{"compound": "BaCaTi2O6", "space_group": "I-42m", "method": "optB88-vdW", "calculated minimum direct band gap [eV]": 2.029}
{"compound": "InAlO3", "space_group": "Cm", "system": "-1% biaxial strain parallel to (001)", "method": "PBE0@PBE", "calculated minimum direct band gap [eV]": 4.429}
{"compound": "Bi4PO4Br", "space_group": "C2/m", "method": "PBE+D3(BJ)", "calculated minimum direct band gap [eV]": 0.196}
{"compound": "NaSi (sodium silicide)", "space_group": "C2/c", "system": "+2.4% biaxial strain parallel to (001)", "method": "HSE06@PBE", "calculated minimum direct band gap [eV]": 1.738}
{"compound": "NaAuBr3", "space_group": "C2/m", "method": "DFT-HSE06", "calculated minimum direct band gap [eV]": 0.852}
{"compound": "CsAu (cesium auride)", "space_group": "Pm-3m", "system": "under uniaxial strain of -2.25% in the [111] direction, other dimensions fixed", "method": "DFT-PBE", "calculated minimum direct band gap [eV]": 1.646}
{"compound": "Ga6AlP2As5", "space_group": "Cm", "system": "under uniaxial strain of +1% in the [100] direction, other dimensions fixed", "method": "DFT-PBE", "calculated minimum direct band gap [eV]": 0.615}
{"compound": "SrZn2P2", "space_group": "P-3m1", "lab value": "smallest direct gap 1.89 eV (powder, diffuse reflectance)", "method": "DFT-HSE06", "calculated minimum direct band gap [eV]": 1.890}